Calculated properties

Calculations on Ca2LaTaN4 [I-4m2] with MACE-MPA-0 (machine-learned potential) yield a formation energy of -1.17 eV/atom.
Calculations on NiFe [R-3m] (uniaxial strain ε = +0.5% along [0001]) with DFT (PBE) yield a net magnetic moment of 1.61 μB/atom. Experiment gives unstrained Fe0.5Ni0.5 (alloy, Fm-3m) a saturation moment per atom of 1.56 μB (single crystal, 300 K, disordered, volume magnetization).
With DFT (PBEsol), we obtain for monoclinic K2SnBr6 (biaxially strained by -0.5% in the (001) plane) a mean electron effective mass of 0.55 m_e.
With r2SCAN meta-GGA, we obtain for rock-salt CaS [Fm-3m] a static dielectric constant of 10.8. Experiment gives CaS (Fm-3m) a static permittivity of 9.3.
Calculations on TaNbB2 [R-3m] with DFT (PBE) yield a density of states within about 0.2 eV of the Fermi level of 0.200 states/eV per atom, a mean Fermi velocity of 5.899 10⁵ m/s, a Drude plasma energy (mean over directions) of 4.197 eV, a Drude plasma energy (in the basal plane) of 4.197 eV, a Drude plasma energy (along c) of 4.196 eV and a resistivity times mean free path, ρλ (mean over directions) of 19.76 10⁻¹⁶ Ω m².
Calculations on PtS2 [P-3m1] (biaxially strained by -1.6% in the (0001) plane) with PET-MAD-S 1.6+D3(BJ) (machine-learned potential) (remark: doubtful: it relaxed to a cell whose proportions differ from the given one's by over 8%) yield a lowest optical phonon at the zone centre (negative if imaginary) of 305.4 cm⁻¹.
With rSCAN, we obtain for ZrTi3O8 [C222] (remark: doubtful: it includes the strain energy of another functional's geometry) a formation energy of -3.40 eV/atom.
With DFT (PBE), we obtain for Ti2MoCN2 [Imm2] a volume of 10.0 Å³/atom.
With r2SCAN+rVV10, we obtain for O3-NaVS2 [R-3m] (remark: not the ground state) a net magnetic moment of 0.50 μB/atom.
With DFT (PBE), we obtain for cubic perovskite SrTiO3 ((001) biaxial strain, ε_∥ = +1.6%, ε_⊥ = 0) (remark: without LO-TO splitting) a highest zone-center phonon frequency of 492 cm-1. In experiments on unstrained SrTiO3 (cubic perovskite, Pm-3m), the highest zone-centre phonon is 546.1 cm⁻¹ (single crystal, 300 K, FTIR reflectivity).
Calculations on Na2Ni2Si2O7 [Ama2] with PBE+U yield a volume of 12.8 Å³/atom.
With DFT (PBEsol), we obtain for Lu2TiCoO6 [Fm-3m] a density of 8.684 g/cm³, a mean distance to the nearest neighbour of 2.023 Å, a lattice constant a of 7.505 Å and a mean distance from the Lu site to its 12 nearest neighbours of 2.654 Å.
Calculations on PdFe5 [P-6m2] with SevenNet-l3i5 (machine-learned potential) yield a lowest optical phonon at the zone centre (negative if imaginary) of 43.53 cm⁻¹.
Calculations on CsCl-type RuSi [Pm-3m] (-4.5% uniaxial strain along [001]) with DFT (PBEsol) yield a density of 8.880 g/cm³, a mean distance to the nearest neighbour of 2.505 Å, a shortest distance from Si to its first shell of neighbours of 2.505 Å, a longest distance from Si to its first shell of neighbours of 2.505 Å and a mean transverse strain of 1.067 %. When unstrained RuSi (β, B2, Pm-3m) is measured, the density is 8.5 g/cm³.
Calculations on BAl2P2As [Imm2] with DFT (PBEsol) yield a longitudinal speed of sound in a polycrystal of 7.547 km/s, a transverse speed of sound in a polycrystal of 4.352 km/s and an elastic Debye temperature of 549.2 K.
With SevenNet-0 (machine-learned potential), we obtain for Ti3Fe5 [Im-3m] (biaxially strained by -1% in the (001) plane) an energy relative to the unstrained cell of 1.777 meV/atom and a mean in-plane stress, positive in tension of -2.245 GPa.